First-principles data

monoclinic PtCu2(100) slab (space group P21/m), 8.9 Å thick
functional: WC
DOS within ~0.2 eV of EF: 0.475 states/eV per atom

orthorhombic HfSnS4(110) slab (space group Imma), 5.1 Å thick
functional: rev-vdW-DF2
remark: doubtful: it includes the strain energy of another functional's geometry
E_surf: 0.54 J/m2

IrCo6 (space group R-3)
functional: LDA
computed electronic band gap: 0.00 eV

monoclinic Ni3Al4(001) slab (space group C2/m), 9.1 Å thick
functional: r2SCAN
remark: doubtful: it includes the strain energy of another functional's geometry
E_surf: 1.57 J/m2

orthorhombic ordered AgCl0.6Br0.4(100) slab (space group Immm), 7.8 Å thick
functional: PBEsol
E_surf: 0.35 J/m2

tetragonal BaSrNb2O6 (space group P4/mmm), substitutional N on the O site (NO) (site 3 of 3), 16.7% N-doped
functional: PBEsol
a-axis lattice constant: 4.045 Å
unit cell dimension c: 8.096 Å
average bond length at the dopant site (2 nearest neighbors): 1.999 Å
relative change in mean atomic volume: 0.153 %

orthorhombic vanadium(V) oxide (space group Pmmn)
functional: PBEsol
a-axis lattice constant: 3.541 Å
lattice constant b: 11.53 Å
unit cell dimension c: 4.332 Å
expt.: a = 11.51, c = 4.37 Å (single crystal, on the paper's own axes)

FePd (space group R-3m), (11-20) surface, 5.3 Å film
functional: PBEsol
mean nearest-neighbor separation: 2.486 Å
film thickness (nucleus to nucleus): 4.024 Å
smallest interatomic separation: 2.408 Å

PdTeSe (space group P3m1), S substituting for Te, 1 in 9
functional: PBEsol
a-axis lattice constant: 3.872 Å
unit cell dimension c: 4.875 Å
average bond length at the dopant site (3 nearest neighbors): 2.400 Å
relative change in mean atomic volume: -1.300 %

orthorhombic ordered Mg0.5Zn0.5O(010) slab (space group Pmc21), 16.8 Å thick
functional: PBEsol
ionisation energy: 5.16 eV

trigonal Zr4Nb2C3N3 (space group P-3m1), substitutional P on the C site (PC) (next to 6 Zr), 16.7% P-doped
functional: TPSS
DOS within ~0.4 eV of EF: 0.317 states/eV per atom

trigonal Ge3Si2C (space group P3m1), substitutional Ga on the Si site (GaSi) (next to 4 Ge), site fraction 1/8
functional: PBEsol
DOS within ~0.4 eV of EF: 0.137 states/eV per atom

monoclinic niobium diarsenide(100) slab (space group C2/m), 8.1 Å thick
functional: MACE-MPA-0 (machine-learned potential)
E_surf: 1.40 J/m2

tetragonal Fe2PBr (space group P4mm)
functional: LDA
magnetic moment: 1.19 μB per atom

TiPtSe2Te2 (space group Pm), sheet, 1 layer
functional: rev-vdW-DF2
computed electronic band gap: 0.00 eV

cubic europium telluride (space group Fm-3m)
functional: PBEsol
⟨vF⟩: 1.567 10⁵ m/s
maximum site-projected spin moment: 6.598 Bohr magnetons
expt.: ordered moment = 6.94 μB (NaCl type, for Eu, extrapolated to 0 K)

L12 Fe3Ni(111) slab (space group Pm-3m), 8.1 Å thick
functional: revPBE
magnetic moment: 2.02 μB per atom

tetragonal LiAlSi (space group P4/nmm)
functional: PBE
DOS within ~0.2 eV of EF: 0.160 states/eV per atom

tetragonal ordered Ta0.5Nb0.5C (space group P4/mmm)
functional: PET-OMat-S (machine-learned potential)
formation energy: -0.58 eV per atom

cubic indium phosphide(110) slab (space group F-43m), 8.4 Å thick
functional: LDA
CBM depth below vacuum: 4.34 eV
expt.: electron affinity = 4.38 eV (single crystal, (110) face, photoelectric threshold minus gap)

2H-gallium arsenide, neutral H interstitial (H_i), As-rich limit, 36-atom supercell
functional: PBEsol
formation energy: 1.67 eV

rhombohedral GeGaSbTe4 (space group R3m), two-dimensional (2D) nanosheet, number of layers: 1
functional: rVV10
cleaving energy: 0.51 J/m2

CoPt (space group R-3m), (11-20) surface, 6.6 Å film
functional: PBEsol
computed electronic band gap: 0.00 eV
expt.: bulk CoPt (phase not stated): band gap = 0 eV (metallic, no gap)

hexagonal lead(II) bromide (space group P63mc), two-dimensional (2D) nanosheet, number of layers: 1
functional: r2SCAN
computed direct band gap: 3.612 eV
expt.: bulk PbBr2 (Pnma): optical gap = 3.97 eV (8 K, polarized reflectance)

hcp lutetium(0001) slab, 5.5 Å thick
functional: PET-OMAD-S (machine-learned potential)
E_surf: 1.15 J/m2

trigonal CdMnTe2(11-20) slab (space group P-3m1), 6.1 Å thick
functional: LDA
E_surf: 0.53 J/m2

AuCu3-type LaPd3
functional: PET-OMat-S (machine-learned potential)
formation energy: -0.81 eV per atom

Nb2AsP (space group Imm2)
functional: PBEsol
a-axis lattice constant: 3.356 Å
lattice constant b: 3.404 Å
unit cell dimension c: 11.45 Å
density: 7.404 g/cc
mean nearest-neighbor separation: 2.542 Å
smallest interatomic separation: 2.515 Å

rock-salt gadolinium nitride(001) slab, 19.7 Å thick
functional: PBEsol
E_surf: 1.00 J/m2

tetragonal Cs2SnBrCl5 (space group I4mm)
functional: PET-OMat-S (machine-learned potential)
formation energy: -1.67 eV per atom

rhombohedral InScO3(11-20) slab (space group R3c), 5.4 Å thick
functional: PBEsol
mean nearest-neighbor separation: 2.034 Å
film thickness (nucleus to nucleus): 4.575 Å
smallest interatomic separation: 1.982 Å

orthorhombic Cs2Pt3S4 (space group Fmmm)
functional: PET-MAD-S 1.6 (machine-learned potential)
bulk modulus: 27 GPa